DFT results

| formula | symmetry | case | theory | remark | result | measured |
|---|---|---|---|---|---|---|
| CaIrRuSn2 | I-4m2 | - | r²SCAN | - | mass density 8.689 g/cm3; mean nearest-neighbour (NN) spacing 2.761 angstrom; unit-cell edge length a 4.453 angstrom; length of lattice vector c 11.00 angstrom; avg. NN distance at the Sn site (5 neighbors) 2.643 angstrom | - |
| Pt2Nb | Immm | - | GGA-PBEsol | - | incompressibility 275 GPa | - |
| MgS | R3m | - | HISS | - | computed minimum direct band gap 5.094 eV | - |
| NaRuPb2O6 | R3 | - | r²SCAN | doubtful: two programs disagree under PBEsol | mean nearest-neighbour (NN) spacing 2.046 angstrom; length of lattice vector c 14.64 angstrom; avg. NN distance at the Ru site (6 neighbors) 1.944 angstrom | - |
| MoV3 | Cmcm | - | TPSS | - | DOS within ~0.2 eV of EF 1.349 states/eV per atom | - |
| Au2YGe2 | I4/mmm | under 9 GPa | r²SCAN | - | atomic volume 18.4 Å³ per atom | - |
| Zn3AgIr2 | Cmmm | - | PET-OMAD-S (machine-learned potential) | - | incompressibility 181 GPa | - |
| In3CuIrTi3 | P-6 | - | PET-MAD-S 1.6 (machine-learned potential) | - | atomic volume 17.5 Å³ per atom | - |
| Sn3S2Se | P4/mmm | - | GGA-PBEsol | - | formation energy -0.46 eV atom⁻¹ | - |
| CsMgAuSe2 | Cmme | on the lattice of CsMgAuTe2 | GGA-PBEsol | - | mean electronic dielectric constant ε∞ 4.661; zero-frequency electronic refractive index (directional average) 2.159 | - |
| PdO2 | P6_3mc | - | LDA | doubtful | reciprocal of the direction-averaged inverse hole effective mass 4.156 m_e | - |
| AgGeSb | P2_13 | - | GGA-PBEsol | without LO-TO splitting | maximum zone-center phonon frequency (no LO-TO splitting) 181 1/cm | - |
| SrTa2O6 | C2/m | - | PET-OMat-S (machine-learned potential) | - | atomic volume 15.2 Å³ per atom | SrTa2O6 (Pnma): volume 13.12 Å³/atom (diffraction) |
| Hg7S3SeTe3 | R3m | - | r²SCAN | without LO-TO splitting | maximum zone-center phonon frequency (no LO-TO splitting) 264 1/cm | - |
| Al2Ga2As3Sb | Cmm2 | +2% uniaxial strain parallel to [010] | MACE-MPA-0 (machine-learned potential) | without LO-TO splitting | maximum zone-center phonon frequency (no LO-TO splitting) 317 1/cm | - |
| Au3Ca2 | P-3m1 | - | PET-MAD-S 1.6 (machine-learned potential) | - | elastic modulus C44 5.56 GPa; polycrystalline Poisson's ratio ν (Hill average) 0.420; vL (polycrystal) 2.577 km s⁻¹; polycrystalline shear wave velocity 0.957 km s⁻¹; Debye temperature ΘD from the average sound velocity 110.0 K | - |
| ZnBe3Se4 | P-43m | under 10 GPa | HSE | - | atomic volume 16.6 Å³ per atom | - |
| CrCoN2 | P6_3mc | in the unit cell of CoMoN2 | HSE | - | computed energy band gap 0.00 eV | - |
| KCsGeCl6 | F-43m | - | GGA-PBEsol | doubtful | reciprocal of the direction-averaged inverse hole effective mass 1.608 m_e | - |
| A-Gd2O3 | - | - | GGA-PBEsol | - | highest Γ-point phonon frequency of the simulation cell 572.9 1/cm; largest on-site spin moment 6.839 Bohr magnetons | - |
| ZnCaTeO5 | C2/c | - | EV93 | - | electron band mass 0.39 m_e | - |
| Rh5Ta3 | Cmmm | - | optB88-vdW | - | computed energy band gap 0.00 eV | - |
| PtRu | P4/mmm | in the unit cell of CoPt | GGA-PBEsol | without LO-TO splitting | maximum zone-center phonon frequency (no LO-TO splitting) 271 1/cm | - |
| PtSnTiS6 | R3 | under 4 GPa | LDA | - | atomic volume 17.7 Å³ per atom | - |